Computed values

## MoNbSe4 [P-6m2], at 6 GPa
PBE+D3(BJ) results
density of states within about 0.2 eV of the Fermi level: 0.434 states/eV per atom

## WSeTe, isolated sheet, both in-plane lattice constants changed by +2%
CHGNet 0.3.0 (machine-learned potential) results
lowest optical phonon at the zone centre (negative if imaginary): 93.28 cm⁻¹

## VTaC2 [R-3m], (10-10)-plane biaxial strain: +2%
PET-OMAD-S (machine-learned potential) results
energy relative to the unstrained cell: 12.87 meV/atom
mean in-plane stress, positive in tension: 10.47 GPa

## ZrTiO4 [Cm]
DFT (PBEsol) results
lattice constant a: 12.69 Å
lattice constant b: 3.859 Å
lattice constant c: 6.784 Å
density: 4.242 g/cm³
mean distance to the nearest neighbour: 1.908 Å
β of the conventional cell: 106.8 °
measured: ZrTiO4 (orthorhombic, Pbcn): density = 5.15 g/cm³ (theoretical density from unit cell)

## CuSbS2 [R3m], at 4 GPa
DFT (PBEsol) results
density of states within about 0.2 eV of the Fermi level: 0.561 states/eV per atom
mean Fermi velocity: 5.021 10⁵ m/s

## Gd2Pd9Ge3 [C2/c]
PBE+U results
volume: 17 Å³ per atom

## TiO2 [P3121], -1% biaxial strain in the (0001) plane
PET-OMAD-S+D3(BJ) (machine-learned potential) results
energy relative to the unstrained cell: 0.165 meV/atom
mean in-plane stress, positive in tension: -0.180 GPa

## La3Al [Pm-3m], lattice parameters set to La3In values
DFT (r2SCAN) results
elastic constant C44: 20.75 GPa
Poisson's ratio (Hill average): 0.262
longitudinal speed of sound in a polycrystal: 3.159 km/s
transverse speed of sound in a polycrystal: 1.794 km/s
elastic Debye temperature: 185.7 K
measured: unstrained La3Al (Pm-3m): Debye temperature = 160 K (single crystal, calorimetric, T^3 term of the low-temperature heat capacity in 5 T)